r2SCAN-L gives TiAgZn (P-6m2) an average volume per atom of 16.1 Å^3/atom. HLE16 predicts that Mg2AuGaS4 (I-42m) has a directionally averaged hole effective mass (harmonic mean) of 2.874 mₑ. PET-OMAD-S+D3(BJ) (machine-learned potential) gives YSc4AlN6 (Pmmm) a lowest optical phonon frequency at Γ (imaginary shown as negative) of -107.6 cm^-1. r2SCAN+rVV10 predicts that Pt2Mo-type VNi2 (Immm) (+1% uniaxial strain along [001]) has an average volume per atom of 11.0 Å^3/atom. Experimentally, unstrained VNi2 (Immm) has a volume of 11.57 Å³/atom (diffraction). DFT (PBEsol) predicts that SrO2 (Cmcm) (-2% uniaxial strain along [100]) has a calculated bandgap of 2.51 eV. HSE06 hybrid DFT predicts that ScAuGaAl4 (P4/mmm) has a formation enthalpy of -0.35 eV/atom. GFN1-xTB (tight binding) predicts that ordered Si0.5Ge0.5 (P63mc) (under biaxial strain of +1% in the (10-10) plane, other dimensions fixed) (remark: without LO-TO splitting) has a highest-frequency Γ mode without LO–TO splitting of 323 cm^-1. In the lab, Si0.5Ge0.5 (diamond-type random alloy, Fd-3m) shows a highest zone-centre phonon of 490 cm⁻¹ (film, 300 K, Raman scattering). r2SCAN meta-GGA gives InBAl6N8 (P3m1) a directionally averaged hole effective mass (harmonic mean) of 0.796 mₑ. rVV10 predicts that ZrNb2Si2 (P4/mbm) has an average volume per atom of 17.0 Å^3/atom. PET-OMat-S+D3(BJ) (machine-learned potential) gives OF2 (I41/amd) (at 0.5 GPa) (remark: without LO-TO splitting) a highest-frequency Γ mode without LO–TO splitting of 948 cm^-1. r2SCAN meta-GGA gives MgWS4 (P2/c) ((100) plane strained biaxially by -1.5%) a calculated bandgap of 0.16 eV. r2SCAN+D3(BJ) predicts that normal spinel magnesium aluminate (+2.4% axial strain in the [111] direction) has a lowest optical phonon frequency at Γ (imaginary shown as negative) of 256.5 cm^-1, a direction-averaged optical dielectric constant of 2.909, a long-wavelength refractive index n_∞ averaged over polarisation directions of 1.705 and a Δn (n_e − n_o) of 0.013. Experimentally, unstrained MgAl2O4 (Fd-3m) has an electronic permittivity of 2.77 (300 K, infrared reflectance) and a refractive index of 1.72 (mean index). r2SCAN+SOC predicts that LiAgGa2Se4 (I-4) has a formation enthalpy of -0.80 eV/atom. HSE06 hybrid DFT gives Ni2Al (Fd-3m) (on the lattice of Ni2In) (remark: doubtful: the run may have ended in a false, metastable or unconverged electronic or spin state) a lowest optical phonon frequency at Γ (imaginary shown as negative) of 79.18 cm^-1. HSE06+D3(BJ) predicts that PdPtSn2S8 (P-1) ((100) plane strained biaxially by +1.2%) has a calculated bandgap of 0.98 eV. PET-OMat-S (machine-learned potential) predicts that ordered Cd0.5Hg0.25Zn0.25S (R3m) has an average volume per atom of 24.8 Å^3/atom.